Simulation summary

According to HSE06, NiSb₃(PO₄)₆ (R3) has a calculated minimum direct band gap of 2.50 eV and a calculated electronic band gap Eg with SOC included of 2.47 eV.
According to HSE06, Eu2TmTaO6 (C2/m) (remark: 4f levels left out) has a calculated minimum direct band gap of 1.95 eV.
At the HSE06 level, Cs₂GeI₄ (I4/mmm) shows a calculated minimum direct band gap of 1.35 eV, a calculated electronic band gap Eg with SOC included of 1.20 eV and a calculated smallest same-k valence-to-conduction gap with SOC of 1.20 eV.
According to HSE06, CaMg₂As₂ (P-3m1) has a calculated minimum direct band gap of 2.42 eV and a calculated electronic band gap Eg with SOC included of 1.85 eV.
At the r²SCAN+rVV10 level, C3H5CdCl3N2 (C2/c) shows a calculated minimum direct band gap of 4.37 eV.
At the HSE06 level, Gd2Hf2O7 (C2/m) shows a calculated minimum direct band gap of 5.92 eV and a calculated electronic band gap Eg with SOC included of 5.71 eV.
According to HSE06, CaPaUS₆ (P-31c) has a calculated minimum direct band gap of 2.32 eV.
According to HSE06, Rb₂HgGeO₄ (I-4) has a calculated minimum direct band gap of 3.01 eV, a calculated electronic band gap Eg with SOC included of 2.96 eV and a calculated smallest same-k valence-to-conduction gap with SOC of 2.98 eV.
At the HSE06 level, Na₂Sn₂Ge₂O₇ (P-3) shows a calculated minimum direct band gap of 3.80 eV, a calculated electronic band gap Eg with SOC included of 2.74 eV and a calculated smallest same-k valence-to-conduction gap with SOC of 3.78 eV.
At the r2SCAN level, Li2Sc2Au2InAl (P-4m2) shows a calculated minimum direct band gap of 0.61 eV and a calculated electronic band gap Eg with SOC included of 0.39 eV.
In experiments on CuAl0.5Ga0.5O2 (alloy, R-3m), the band gap is 2.84 eV (optical absorption). At the HSE06 level, Cu₂GaAlO₄ (P-3m1) shows a calculated minimum direct band gap of 3.90 eV and a calculated electronic band gap Eg with SOC included of 2.88 eV.
At the HSE06 level, MnSn₂SbO₈ (Cmmm) shows a calculated minimum direct band gap of 2.60 eV and a calculated electronic band gap Eg with SOC included of 2.47 eV.
At the GW (G₀W₀@r²SCAN) level, CaBiO(PO₄) (P-1) shows a calculated minimum direct band gap of 5.90 eV, a quasiparticle renormalization factor Z at the VBM of 0.80, a QP weight at the CBM of 0.84, a calculated electronic band gap Eg with SOC included of 5.43 eV and a calculated smallest same-k valence-to-conduction gap with SOC of 5.47 eV.
At the HSE06 level, C₁₅H₁₆AgN₃O₃S (P-1) shows a calculated minimum direct band gap of 3.73 eV and a calculated electronic band gap Eg with SOC included of 3.69 eV.
According to r²SCAN+rVV10, C₂₂H₁₂Cl₂N₂O (P-1) has a calculated minimum direct band gap of 2.18 eV.
At the HSE06 level, Ba₂RhAs (P2₁/m) shows a calculated minimum direct band gap of 0.27 eV, a calculated electronic band gap Eg with SOC included of 0.11 eV and a calculated smallest same-k valence-to-conduction gap with SOC of 0.28 eV.
In experiments on Bi2OS2 (P4/nmm), the optical gap is 0.99 eV (from a Tauc plot that assumes a direct transition, at an unstated temperature, by diffuse reflectance, on a powder). According to GW (G₀W₀@r²SCAN), Bi₂OS₂ (C2/m) has a calculated minimum direct band gap of 2.27 eV, a quasiparticle renormalization factor Z at the VBM of 0.75, a QP weight at the CBM of 0.79, a calculated electronic band gap Eg with SOC included of 1.71 eV and a calculated smallest same-k valence-to-conduction gap with SOC of 1.79 eV.
According to HSE06, SrInSe₂ (P1) has a calculated minimum direct band gap of 1.76 eV and a calculated electronic band gap Eg with SOC included of 1.74 eV.
At the HSE06 level, RbPbCrCl6 (P312) shows a calculated minimum direct band gap of 3.47 eV and a calculated electronic band gap Eg with SOC included of 3.40 eV.
According to HSE06, GeO (I4/m) has a calculated minimum direct band gap of 2.52 eV and a calculated electronic band gap Eg with SOC included of 2.23 eV.
According to HSE06, TlAgCa₂Cl₆ (R3) has a calculated minimum direct band gap of 4.99 eV, a calculated electronic band gap Eg with SOC included of 4.77 eV and a calculated smallest same-k valence-to-conduction gap with SOC of 4.81 eV.
According to HSE06, SrCO₃ (P2₁/m) has a calculated minimum direct band gap of 6.68 eV and a calculated electronic band gap Eg with SOC included of 6.52 eV.
According to HSE06, Rb₂CdP₂S₆ (P2₁/c) has a calculated minimum direct band gap of 3.97 eV and a calculated electronic band gap Eg with SOC included of 3.90 eV.
At the HSE06 level, C₈H₂₄Br₂N₄ (P2₁/c) shows a calculated minimum direct band gap of 6.22 eV and a calculated electronic band gap Eg with SOC included of 6.19 eV.
According to HSE06, AgNpO₂(SeO₃) (P-1) has a calculated minimum direct band gap of 3.85 eV.
According to HSE06, YFeCrO₅ (P2₁/c) has a calculated minimum direct band gap of 2.33 eV.
According to HSE06, Ag₂Cr₂SnS₆ (C2/m) has a calculated minimum direct band gap of 2.70 eV and a calculated electronic band gap Eg with SOC included of 2.40 eV.
At the HSE06 level, BaSrTiSe₄ (P2₁/m) shows a calculated minimum direct band gap of 2.60 eV and a calculated electronic band gap Eg with SOC included of 2.56 eV.
According to HSE06, Cr₂TiO₈ (C2/c) has a calculated minimum direct band gap of 3.75 eV and a calculated electronic band gap Eg with SOC included of 3.70 eV.
According to HSE06, Pb₄SnF₁₀ (R-3m) has a calculated minimum direct band gap of 4.66 eV, a calculated electronic band gap Eg with SOC included of 4.20 eV and a calculated smallest same-k valence-to-conduction gap with SOC of 4.34 eV.
According to HSE06, CuMnGaSe₃ (Cm) has a calculated minimum direct band gap of 1.43 eV.
At the HSE06 level, CaAgPaS₄ (Imma) shows a calculated minimum direct band gap of 2.78 eV, a calculated electronic band gap Eg with SOC included of 2.60 eV and a calculated smallest same-k valence-to-conduction gap with SOC of 2.65 eV.